Zr$_{2}$PtPd in Cmmm, on the lattice of Ti2PtPd / r2SCAN+rVV10 / computed band gap E$_{g}$: 0.00 eV
LiAg$_{3}$TiSe$_{3}$S in R3m / SevenNet-0+D3(BJ) (machine-learned potential) (remark: doubtful: the cell and its end members may not have kept one structure) / ΔE$_{mix}$ vs. P-43m LiAg$_{3}$TiSe$_{4}$ and P-43m LiAg$_{3}$TiS$_{4}$: -8.709 meV/atom
ZnIn$_{2}$ in Cmmm / r²SCAN / electronic density of states near the Fermi level (within about 0.2 eV): 0.392 states/eV per atom / directionally averaged bare plasma frequency: 10.47 eV / orientationally averaged ρλ figure of merit: 7.040 10⁻¹⁶ Ω m²
ScMgPd$_{6}$ in P4/mmm / PET-MAD-S 1.6 (machine-learned potential) / bulk elastic modulus: 131 GPa
VRhSn in F-43m / LDA / mean atomic volume: 17.4 Å3/atom
InTaSe4 in P2/c / HSE (remark: doubtful) / computed minimum direct energy gap: 0.422 eV
In$_{3}$Ga$_{3}$As$_{2}$P$_{4}$ in Pmm2 / GGA-PBEsol / mean atomic volume: 23.5 Å3/atom
La$_{3}$PS$_{2}$ in Immm / MS1 / formation energy: -2.11 eV/atom
Ag$_{4}$Zn$_{2}$Si$_{2}$Se$_{7}$S in P1 / GGA-PBEsol (remark: doubtful) / m$_{h}$* (harmonic average over directions): 0.585 m₀
PbNb2O6 in C2/m / AM05 / m$_{h}$* (harmonic average over directions): 0.725 m₀ / G$_{H}$: 42.54 GPa / isotropic Young's modulus in the Voigt–Reuss–Hill (VRH) scheme: 110.7 GPa / ν (Hill average): 0.301 / longitudinal acoustic velocity (polycrystalline average): 4.968 km/s [observed: PbNb2O6 (Amm2): longitudinal speed of sound 2.7 km/s (piezoelectric transducer material, density 5.9 g/cm3); PbNb2O6 (phase not stated): Young's modulus 40 GPa (ceramic)]
RuPdSi$_{2}$ in Pmc2$_{1}$ / GGA-PBEsol / formation energy: -0.68 eV/atom
VSi in Pnma / PET-OMAD-S (machine-learned potential) (remark: without LO-TO splitting) / highest phonon wavenumber at q = 0 (without LO–TO splitting): 481 1/cm
skippenite (Bi$_{2}$Se$_{2}$Te) / r2SCAN+D3(BJ) / computed minimum direct energy gap: 0.995 eV [observed: Bi2Se2Te (alloy, R-3m): band gap 0.25 eV (ARPES at 10-80 K)]
HfSi2 in P6222, on the lattice of VSi2 / r²SCAN / min. optical phonon freq. at Γ (imag. as negative): 106.6 1/cm
BaMg2AuZn in I4mm / MS-B86bl / electronic density of states near the Fermi level (within about 0.2 eV): 0.681 states/eV per atom
TiIrCu in Cmcm / PET-OMAD-S (machine-learned potential) / min. optical phonon freq. at Γ (imag. as negative): 38.53 1/cm
La$_{2}$Ru$_{2}$GeSi in P4mm, at 4 GPa / GGA-PBEsol (remark: without LO-TO splitting) / highest phonon wavenumber at q = 0 (without LO–TO splitting): 362 1/cm
TaWMo$_{4}$ in Cmmm / HSE / min. optical phonon freq. at Γ (imag. as negative): 147.2 1/cm
Li$_{4}$Mg$_{2}$Cd$_{2}$Bi$_{3}$Sb in Fmm2 / GGA-PBEsol / G$_{H}$: 20.99 GPa / isotropic Young's modulus in the Voigt–Reuss–Hill (VRH) scheme: 52.78 GPa / maximum phonon frequency at Γ (simulation cell): 302.7 1/cm / ΔE$_{mix}$ vs. P-4m2 Li$_{2}$MgCdBi$_{2}$ and P-4m2 Li$_{2}$MgCdSb$_{2}$: 1.816 meV/atom / ν (Hill average): 0.257 / longitudinal acoustic velocity (polycrystalline average): 3.353 km/s
Li3GaP2O8 in C2/m / MACE-MPA-0 (machine-learned potential) / formation energy: -2.39 eV/atom
orthorhombic tridymite (SiO2) in C2221, +0.5% biaxial strain in the (001) plane / GGA-PBEsol / min. optical phonon freq. at Γ (imag. as negative): 42.55 1/cm
CaHe$_{2}$HfF$_{6}$ in Fm-3m / r²SCAN / min. optical phonon freq. at Γ (imag. as negative): 46.05 1/cm / relative permittivity ε$_{r}$ (electronic contribution, averaged over directions): 1.915 / static refractive index n(0) averaged over directions: 1.384 / birefringence Δn (n$_{e}$ − n$_{o}$): 0.000
Cu$_{2}$CdPbS$_{2}$Se$_{2}$ in Fmm2 / MS1 (remark: doubtful: it includes the strain energy of another functional's geometry) / formation energy: -0.26 eV/atom
Ga$_{6}$BAs$_{7}$ in R3m / PET-MAD-S 1.6 (machine-learned potential) / mean atomic volume: 21.4 Å3/atom
Mo$_{5}$Pt$_{3}$ in Cmmm / r2SCAN+SOC / formation energy: -0.20 eV/atom
CsGaSe$_{2}$ in C2/c, at 0.5 GPa / r2SCAN50 / computed minimum direct energy gap: 6.087 eV
AlBP$_{2}$ in R3m, +1.2% shear strain between [1-100] and [0001] / GGA-PBEsol (remark: without LO-TO splitting) / highest phonon wavenumber at q = 0 (without LO–TO splitting): 707 1/cm
InPS$_{2}$Se$_{2}$ in P1 / HSE / effective mass of electrons: 0.33 m₀
GaAl$_{6}$P$_{4}$As$_{3}$ in R3m / GGA-PBEsol / unit-cell parameter a: 3.926 Å / cell length c: 67.34 Å / density ρ: 3.216 g/cc / ⟨d$_{NN}$⟩: 2.388 Å / smallest first-neighbour distance of aluminum: 2.366 Å / distance from Al to its farthest first-shell neighbor: 2.454 Å
Y$_{2}$Pt$_{6}$B in Fm-3m / r²SCAN / mean atomic volume: 16.3 Å3/atom
LiCaZrAu in F-43m / r²SCAN / density ρ: 6.519 g/cc / ⟨d$_{NN}$⟩: 3.027 Å / unit-cell parameter a: 6.990 Å / average nearest-neighbor distance at the 8-coordinate Ca site: 3.027 Å
Sc$_{4}$In$_{2}$AlN$_{7}$ in R3m / HSE / computed band gap E$_{g}$: 2.08 eV